AsP in P21/m, Pb substituting for As, 1 in 16; r²SCAN+D3(BJ) (remark: doubtful: it includes the strain energy of another functional's geometry); substitution energy 0.27 eV
monoclinic Sb2SeTe2 in C2/m; rev-vdW-DF2; V/N 30.9 Å^3/atom; vs observed: Sb2SeTe2 (R-3m): volume 30.32 Å³/atom (302 K, diffraction)
tetragonal WHf2Si2 in P4/mbm; r2SCAN; formation energy from the elements -0.74 eV/atom
monoclinic TaCoBaO5 in C2/c, (010) facet, d_slab = 9.5 Å; r2SCAN; magnetic moment 0.50 Bohr magnetons per atom
orthorhombic MnMgTeSe in Pmm2; CAM-B3LYP (remark: doubtful: it includes the strain energy of another functional's geometry); ΔH_mix relative to MgMnTe2 (P-4m2) and MgMnSe2 (P-4m2) 20.95 meV atom⁻¹
rhombohedral Ga4BP5 in R3m, (11-20) facet, d_slab = 3.7 Å; HISS; conduction band minimum below the vacuum level 3.62 eV
tetragonal VTi2HfN4 in P4mm, Sn-for-Ti substitution (Sn_{Ti}) (site 1 of 2), 1 of 8 replaced; MS-B86bl (remark: doubtful: the cells may be in different spin or electronic states, so their differences needn't come from the stated change); density of states N(E) averaged over approximately E_F ± 0.4 eV 0.412 states/eV per atom
trigonal Ga2In4As3Sb3 in P3m1, neutral native Sb interstitial (Sb_{i}), 36-atom simulation cell, with respect to the elemental phases; PBEsol; E_f 1.59 eV
trigonal Zn2CdSe3 in P3m1, (11-20) facet, d_slab = 6.1 Å; LDA; conduction band minimum below the vacuum level 4.29 eV
orthorhombic VK2Cl3F in Immm, (010) facet, d_slab = 9.8 Å; PBEsol+DMFT (remark: not the ground state); calculated E_gap 3.52 eV
tetragonal Pd2Sc2Ca in P4/mbm, neutral H interstitial defect (H_{i}), 30-atom simulation cell, with respect to the elemental phases; r2SCAN; E_f -0.70 eV
monoclinic Rb3BAs2 in C2/c, Ga-for-B substitution (Ga_{B}), dopant: Ga, 12.5%; r2SCAN; calculated maximum bandgap in the neighbourhood of the Fermi energy 1.727 eV; calculated energy gap between occupied and unoccupied states 1.727 eV